Simulation summary

At the DFT (PBEsol) level, ordered In$_{0.5}$Al$_{0.5}$N (space group #156) (under uniaxial strain of -4.5% in the [0001] direction, other dimensions fixed) shows a calculated E$_{g}$ (direct) of 1.276 eV. When In0.5Al0.5N (alloy, wurtzite, P63mc) is measured, the optical gap is 2.56 eV (film, sputtered on sapphire, degenerate n-type 10^20-10^21 cm-3, Burstein-Moss shifted).
At the DFT (PBEsol) level, ordered CdS$_{0.5}$Se$_{0.5}$ (space group #166) shows an average volume per atom of 21.1 Å³/atom.
According to PET-OMat-S (machine-learned potential), ordered SnS$_{0.4}$Se$_{0.6}$ (space group #166) has an E$_{f}$ of -0.43 eV per atom.
According to PET-MAD-S 1.6 (machine-learned potential), Sn$_{3}$Si$_{2}$C$_{3}$ (space group #6) has a G$_{H}$ of 66.50 GPa and a VRH-averaged elastic modulus E of 167.0 GPa.
According to PET-OMat-S (machine-learned potential), WO3 (space group Pm-3m) (+1.6% biaxial strain in the (001) plane) (remark: without LO-TO splitting) has a highest Γ-point phonon frequency of 637 1/cm.
According to optB88-vdW, Li$_{2}$GeMoO$_{6}$ (space group #148) has an electron band mass of 0.99 mₑ.
According to DFT-LDA, WC-type TaC (space group P-6m2) has an electronic density of states near the Fermi level (within about 0.2 eV) of 0.779 states/eV per atom, a Fermi-surface average of v$_{F}$ of 3.868 10⁵ m/s, a G$_{H}$ of 150.8 GPa, a VRH-averaged elastic modulus E of 391.5 GPa and a structural energy difference relative to the P-62m form of -114.8 meV atom⁻¹. Measurements on TaC (Fm-3m) find a shear modulus of 221 GPa and a Young's modulus of 540 GPa.
According to SevenNet-0 (machine-learned potential), Cu$_{2}$MgO$_{3}$ (space group #44) has an average volume per atom of 11.8 Å³/atom. Experimentally, Cu2MgO3 (Pmmn) has a volume of 9.94 Å³/atom (diffraction).